Compound & Symmetry & System & Functional & Remark & Result & lab value \\
\hline
In$_{6}$TeS$_{5}$ & - & freestanding sheet & HSE06@PBE & doubtful & electron affinity 4.08 eV & - \\
tetragonal MnFe & P4/mmm & -1.5% biaxial strain in the (100) plane & LDA & doubtful & lowest optical phonon at the zone centre (negative if imaginary) 181.9 cm⁻¹ & - \\
MoSe2 & - & sheet, +1.5% biaxial strain in its plane & MS2 & - & mean electron mass 0.47 electron masses & - \\
tetragonal Pb$_{4}$SSe$_{3}$ & I4/mmm & +1.5% uniaxial strain along [001] & GFN1-xTB (tight binding) & - & volume 25.6 Å³ per atom & - \\
orthorhombic NbWMo$_{3}$ & Fmm2 & +2% biaxial strain in the (001) plane & PBEsol & - & volume 16.1 Å³ per atom & - \\
WMoS2Se2 & Pm & +1% biaxial strain in the (001) plane & GFN1-xTB (tight binding) & - & computed smallest direct gap 1.115 eV & WMoS2Se2 (alloy, P63/mmc): optical gap = 1.74 eV (nanostructure, UV-Vis absorbance) \\
rhombohedral Ta$_{2}$Nb$_{3}$C$_{5}$ & R$\bar{3}$m & - & PET-OMAD-S (machine-learned potential) & - & lowest optical phonon at the zone centre (negative if imaginary) 74.56 cm⁻¹ & - \\
tetragonal YInAl$_{2}$N$_{4}$ & P4/mmm & on the lattice of ScInAl2N4 & PBE & - & computed smallest direct gap 0.722 eV & - \\
orthorhombic CdZnS$_{2}$ & Ima2 & -4.5% biaxial strain in the (100) plane & r2SCAN & - & mean electron mass 0.18 electron masses & - \\
L10 NiFe & P4/mmm & +1% uniaxial strain along [001] & r2SCAN & - & volume 11.2 Å³ per atom & unstrained NiFe (P4/mmm): volume = 11.49 Å³/atom (diffraction) \\
NaGe5 & P-421m & - & PBEsol & - & density of states within about 0.4 eV of the Fermi level 0.192 states/eV per atom & - \\
Zr3Al3C5 & P63/mmc & - & SevenNet-l3i5 (machine-learned potential) & - & volume 12.3 Å³ per atom & - \\
Cu3TaSe4 & P-43m & - & LDA & - & computed smallest direct gap 1.935 eV & - \\
monoclinic Ge$_{3}$Si$_{3}$N$_{8}$ & C2 & - & r2SCAN & - & mean electron mass 0.37 electron masses & - \\
monoclinic Ge$_{2}$Si$_{3}$ & C2/m & - & TASK & - & computed smallest direct gap 1.374 eV & - \\
tetragonal GeAl$_{2}$HfO$_{6}$ & P4/mmm & - & MACE-MPA-0 (machine-learned potential) & - & elastic constant C44 99.33 GPa; Poisson's ratio (Hill average) 0.287; longitudinal speed of sound in a polycrystal 7.227 km/s; transverse speed of sound in a polycrystal 3.951 km/s; elastic Debye temperature 609.3 K & - \\
cubic MgZnGa$_{4}$O$_{8}$ & F$\bar{4}$3m & +1.2% biaxial strain in the (110) plane & SevenNet-l3i5 (machine-learned potential) & - & volume 11.0 Å³ per atom & - \\
rhombohedral TiTaW$_{2}$Mo$_{4}$ & R$\bar{3}$m & - & SCAN & - & density of states within about 0.2 eV of the Fermi level 0.586 states/eV per atom & - \\
rhombohedral Fe$_{6}$CuSn$_{4}$ & R$\bar{3}$m & - & PBE & - & net moment 1.13 μB per atom & - \\
cubic C & Fd$\bar{3}$m & - & r2SCAN & - & volume 5.7 Å³ per atom & volume = 5.67 Å³/atom (293 K, diffraction) \\
Ga3AlP4 & Pmm2 & +1.12% shear strain between [100] and [010] & PW91 & - & energy relative to the unstrained cell 0.285 meV/atom; shear stress 0.385 GPa & - \\
hexagonal GaTe & - & - & PBE+D4 & - & volume 29.6 Å³ per atom & GaTe (C2/m): volume = 29.94 Å³/atom (diffraction) \\
orthorhombic SrRuO$_{3}$ & - & -2.4% biaxial strain in the (100) plane & PBEsol & - & density of states within about 0.4 eV of the Fermi level 0.792 states/eV per atom; energy relative to the unstrained cell 9.569 meV/atom; mean in-plane stress, positive in tension -5.260 GPa & - \\
WC-type NbN & - & - & PET-MAD-S 1.6 (machine-learned potential) & - & bulk modulus 258 GPa & NbN (hexagonal epsilon-NbN, P63/mmc): bulk modulus = 373.3 GPa (ceramic, 300 K, ultrasonic interferometry) \\
orthorhombic TlAsI$_{4}$ & Cmmm & - & PBEsol & - & density 5.373 g/cm³; mean distance to the nearest neighbour 2.925 Å; lattice constant a 10.71 Å; lattice constant b 10.79 Å; lattice constant c 4.210 Å; mean distance from the As site to its 6 nearest neighbours 2.864 Å & - \\
monoclinic Ge$_{2}$Sb$_{2}$SeTe$_{4}$ & Cm & -4.5% biaxial strain in the (010) plane & PBEsol & - & volume 26.8 Å³ per atom & - \\
trigonal HfZr$_{2}$S$_{3}$Se$_{3}$ & P3m1 & -3% uniaxial strain along [11-20] & PET-MAD-S 1.6+D3(BJ) (machine-learned potential) & - & energy relative to the unstrained cell 8.481 meV/atom; uniaxial stress, positive in tension -3.808 GPa & - \\
HfCo2GeSi4 & Pm & - & SevenNet-0 (machine-learned potential) & without LO-TO splitting & top optical phonon 435 cm⁻¹ & - \\
orthorhombic Hf$_{3}$Si$_{3}$P$_{8}$ & Imm2 & - & r2SCAN & - & energy of formation -0.38 eV per atom & - \\
trigonal NbTi$_{2}$Mo$_{3}$N$_{6}$ & P3m1 & - & SevenNet-l3i5 (machine-learned potential) & - & lowest optical phonon at the zone centre (negative if imaginary) -41.31 cm⁻¹ & - \\
orthorhombic Pb$_{7}$SnS$_{4}$Se$_{4}$ & Cmmm & -1.5% biaxial strain in the (100) plane & PBEsol & - & energy relative to the unstrained cell 4.264 meV/atom; mean in-plane stress, positive in tension -1.698 GPa & - \\
orthorhombic WTiO$_{4}$ & Cmmm & - & PBEsol & - & volume 10.8 Å³ per atom & - \\